DFT results

Within r²SCAN, orthorhombic GaB₂As₃ [Imm2] is found to have a cell volume per atom of 16.4 Å³ per atom.
monoclinic Al₂InGaN₄ [C2/m] (+0.75% uniaxial strain along [001]) was studied in r²SCAN, where its cell volume per atom equals 9.7 Å³ per atom.
Y6CoBiSb [P-6] was studied in PET-MAD-S 1.6 (machine-learned potential), where its cell volume per atom equals 27.3 Å³ per atom.
Within r²SCAN+D3(BJ), triclinic C₃H₆N₈ [P1̄] (at 1.5 GPa) is found to have a cell volume per atom of 7.9 Å³ per atom. As measured, C3H6N8 (P-1) at ambient pressure has a volume of 8.57 Å³/atom (150 K, diffraction).
Within PET-OMat-S (machine-learned potential), tetragonal PbTh [I4₁/amd] is found to have a cell volume per atom of 30.9 Å³ per atom. Experiment gives it a volume of 29.15 Å³/atom (diffraction).
monoclinic Sn₂VS₃Te₂Se [Cm] was studied in rev-vdW-DF2, where its cell volume per atom equals 25.2 Å³ per atom.
Within MACE-MPA-0+D3(BJ) (machine-learned potential), trigonal S (sulfur) [P3₂21] (+1.5% biaxial strain in the (11-20) plane) is found to have a cell volume per atom of 26.2 Å³ per atom. Experimentally, unstrained S (Fddd) has a volume of 25.52 Å³/atom (diffraction).
Ag2CdSiS3Te [Cm] was studied in HSE06, where its cell volume per atom equals 24.5 Å³ per atom.
orthorhombic Ni₄IrRuSi₆ [Pmm2] was studied in SevenNet-l3i5 (machine-learned potential), where its cell volume per atom equals 12.3 Å³ per atom.
MnAl6 [Cmcm] (-1.5% uniaxial strain along [001]) was studied in PBEsol, where its cell volume per atom equals 14.9 Å³ per atom.
TiRh3B [Pm-3m] was studied in vdW-DF2, where its cell volume per atom equals 14.5 Å³ per atom.
orthorhombic InTi₅ [Cmmm] (+0.75% uniaxial strain along [010]) was studied in PBEsol, where its cell volume per atom equals 17.2 Å³ per atom.